Crystal; Space group; Case; Theory; Remark; Computed VBM–CBM gap [eV]; expt.
monoclinic AuI3Rb; C2/m; -; DFT (PBEsol); -; 0.46; band gap = 1.11 eV (distorted double perovskite, monoclinic, powder absorption spectroscopy)
SrPbBa2Ti4O12; I4/mmm; -; DFT (PBEsol); -; 1.87; -
monoclinic Ag6AsPS8; Pm; -; PBE+D3(BJ); -; 0.56; -
GeNiPdSi; -; slab cut parallel to the (010) plane, approximately 12 Å thick, indexed in the ordered unit cell, with Ta on the outermost Ge sites; DFT (PBE); -; 0.00; -
cuprite cuprous oxide(111); -; 9.8 Å thick film; HSEsol; -; 1.92; bulk Cu2O (cuprite, Pn-3m): band gap = 2.06 eV
rhombohedral BiO6Sc2Ti; R3; -; WC; -; 0.00; -
NaCl-type cadmium selenide; -; -; WC; -; 0.00; CdSe (hexagonal (α)): band gap = 1.7 eV (direct)
Ge2Se7Sn2Te; -; 2D sheet; DFT-LDA; -; 0.00; -
face-centered cubic lithium(001); -; 8.6 Å thick film; DFT (PBE); -; 0.00; bulk Li (phase not stated): band gap = 0 eV (a metal, no gap)
monoclinic Ge4SSe3; Pm; -; rVV10; -; 0.99; GeS0.25Se0.75 (alloy, Pnma): band gap = 1.27 eV (nanostructure, diffuse reflectance)
Al (aluminum); -; slab cut parallel to the (111) plane, approximately 12 Å thick, with Sn on the outermost Al sites; PBE+D3; -; 0.00; -
monoclinic C5Hf4NZr2; Cm; -; vdW-DF-C09; -; 0.00; -
1T-hafnium diselenide; -; 2D sheet, 1L; HSE06@PBE; -; 1.30; bulk HfSe2 (CdI2-type layered hexagonal, P-3m1): band gap = 1.22 eV (single crystal, 300 K, optical absorption)
rock-salt titanium nitride(001); Fm-3m; 8.4 Å thick film; RPBE; -; 0.00; bulk TiN (rock-salt (B1), Fm-3m): band gap = 0 eV (a metal, no gap)
orthorhombic AlAs2Ga(110); Pmn2_1; 10.8 Å thick film; DFT (PBEsol); -; 0.95; -
monoclinic GeO4Si(001); P2_1; 21.1 Å thick film; HSE06@PBE; -; 4.82; -
orthorhombic GeSi(100); Pmma; slab thickness 5.9 Å, H-passivated; vdW-DF-cx; -; 1.65; Si0.5Ge0.5 (alloy, amorphous): optical gap = 1.45 eV (film, hydrogenated a-Si,Ge:H, about 50 at.% Ge, glow discharge, Tauc plot)
orthorhombic BGaO2S(010); Ima2; 9.0 Å thick film; DFT (PBEsol); -; 1.11; -
trigonal Al3GaIn2N6; P31m; -; DFT (PBE); -; 1.45; -
B2NP; R3m; -; DFT-LDA; -; 0.25; -
rock-salt SnSe; Fm-3m; (110) surface, 19.2 Å film; hybrid DFT (HSE06); doubtful: the step to a band edge, which was taken from another method's bands, may not hold here; 0.00; SnSe (Pnma): band gap = 0.92 eV (single crystal, grown by chemical vapour transport)
alpha-quartz SiO2; P3221; (0001) surface, 7.3 Å film; DFT (r2SCAN); -; 4.32; bulk SiO2 (quartz, P3121): band gap = 9.0 eV (approximate)
polar orthorhombic hafnium oxide(010); Pca2_1; 10.0 Å thick film; DFT (PBE); -; 3.63; HfO2 (phase not stated): band gap = 6.0 eV (gate oxide)
monoclinic OSb2Te2; C2/m; 2D sheet, 2-layer slab; PBE+D3; -; 0.48; -
β-silicon nitride(0001); P6_3/m; 4.4 Å thick film; HSE06@PBE; -; 2.60; bulk Si3N4 (amorphous): band gap = 5.0 eV (approximate value)
rhombohedral C2CrTi(11-20); R-3m; 8.8 Å thick film; r²SCAN+rVV10; -; 0.00; -
orthorhombic GeS2 (germanium disulfide); Fdd2; -; hybrid DFT (HSE06); -; 3.60; GeS2 (amorphous): optical gap = 3.07 eV (298 K, Tauc gap)
Cr2CO; P-6m2; (11-20) surface, 4.1 Å film; DFT (PBE); doubtful; 0.00; -
trigonal S4TaZr; P-3m1; -; DFT (r2SCAN); -; 0.00; -
orthorhombic MoSe4W; Pmma; 2D sheet, 2-layer slab; DFT (PBE); -; 1.16; Mo0.5W0.5Se2 (monolayer, P63/mmc): optical gap = 1.63 eV (monolayer, 12 K, photoluminescence)
monoclinic CoF4Li(010); P2_1/c; 7.2 Å thick film; PBE+U; not the ground state; 1.56; -
SnC; Fm-3m; (001) surface, 11.9 Å film; PBE+SOC; -; 0.00; -